{"formula": "Fe5Ni7", "sg": "P4/mmm, #123", "xc": "r2SCAN meta-GGA", "magnetic moment [μB per atom]": 1.61}
{"formula": "Fe13Ge3", "sg": "Pm-3m", "xc": "r2SCAN meta-GGA", "shear modulus [GPa]": 33, "Young's modulus [GPa]": 91}
{"formula": "La3Al5O12", "sg": "Ia-3d, #230", "case": "Be_i defect", "xc": "the study of a defect (r2SCAN, against HSE06's band edges, with one trapped carrier's self-interaction removed)", "defect's formation energy in mid-gap, under the growth that favours it [eV]": -0.86, "interstitial's formation energy in mid-gap, from its element [eV]": -1.50}
{"formula": "Mg2Sn2SbP3", "sg": "C2", "xc": "r2SCAN+rVV10", "shear modulus [GPa]": 26, "Young's modulus [GPa]": 67}
{"formula": "Al6Ge5", "sg": "R-3c, #167", "xc": "the study of doping limits (r2SCAN, against HSE06's band edges)", "n-type doping limit below the conduction-band bottom [eV]": 0.10, "p-type doping limit above the valence-band top [eV]": -0.27, "higher doping limit [eV]": 0.10}
{"formula": "Ba3NiO4", "sg": "R-3c", "case": "(0001) surface", "xc": "r2SCAN+rVV10", "surface energy [J/m²]": 0.72}
{"formula": "Sc2MgO", "sg": "R-3m, #166", "xc": "DFT (PBEsol)", "bulk modulus [GPa]": 81}
{"formula": "zirconium tungstate", "sg": "P-3m1, #164", "xc": "G0W0@r2SCAN (with r2SCAN's spin-orbit coupling added)", "theoretical least direct gap by G0W0 with spin-orbit coupling [eV]": 5.67, "theoretical excess of the least direct gap over the band gap by G0W0 with spin-orbit coupling [eV]": 0.00}
{"formula": "MgZn3O4", "sg": "Pmn21", "case": "(010) surface", "xc": "r2SCAN meta-GGA", "ionization energy [eV]": 6.18}
{"formula": "TaCoNi2", "sg": "Amm2, #38", "xc": "r2SCAN meta-GGA", "density [g/cm³]": 12.49, "energy above competing phases [meV/atom]": 12, "cohesive energy [eV/atom]": 5.75, "states at Fermi level [per eV per atom]": 0.24}
{"formula": "Cu2ZnSiTe2Se2(210) surface", "sg": "C2, #5", "xc": "r2SCAN meta-GGA", "surface energy [J/m²]": 0.41}
{"formula": "FeIr3", "sg": "I4/mmm, #139", "experimental value": "FeIr3 (chengdeite, Pm-3m): density 19.3 g/cm³ (X-ray density)", "xc": "r2SCAN meta-GGA", "density [g/cm³]": 19.05, "energy above competing phases [meV/atom]": 16, "cohesive energy [eV/atom]": 6.61}
{"formula": "PbVTeO6", "sg": "P-31c, #163", "xc": "r2SCAN+U", "volume [Å³ per atom]": 13.8}
{"formula": "InSb3Se6", "sg": "P2_1/m, #11", "xc": "HSE06+D3", "volume [Å³ per atom]": 26.3}
{"formula": "Ta5Ge3(213) surface", "sg": "I4/mcm, #140", "xc": "r2SCAN+rVV10", "surface energy [J/m²]": 2.34}
{"formula": "ScIrCu(101) surface", "sg": "Imma, #74", "xc": "r2SCAN meta-GGA", "work function [eV]": 3.32}
{"formula": "TiTa4W3", "sg": "Pmmm", "xc": "DFT (PBEsol)", "density [g/cm³]": 16.52, "energy above competing phases [meV/atom]": 18, "states at Fermi level [per eV per atom]": 0.89}
{"formula": "ZnGe15Si16S48", "sg": "P1", "xc": "r2SCAN+D4", "magnetic moment [μB per atom]": 0.00}
{"formula": "WMo7F48", "sg": "Immm, #71", "xc": "HSE06+D3", "magnetic moment [μB per atom]": 0.00}
{"formula": "lanthanum orthovanadate", "sg": "I4_1/a, #88", "experimental value": "LaVO4 (P21/c): bulk modulus 99 GPa (equation of state)", "xc": "r2SCAN meta-GGA", "bulk modulus [GPa]": 135}
{"formula": "Zr5CrSb2", "sg": "I4/mcm, #140", "xc": "r2SCAN meta-GGA", "formation energy [eV per atom]": -0.54}
{"formula": "Pr2Zn6Si3", "sg": "P-62m", "xc": "r2SCAN meta-GGA", "density [g/cm³]": 6.30, "energy above competing phases [meV/atom]": -3, "states at Fermi level [per eV per atom]": 0.12}
{"formula": "K2TeBr2Cl4(301) surface", "sg": "I4/m, #87", "xc": "r2SCAN+rVV10", "surface energy [J/m²]": 0.18}
{"formula": "KAgTe", "sg": "P4/nmm", "xc": "r2SCAN+rVV10", "volume [Å³ per atom]": 29.7}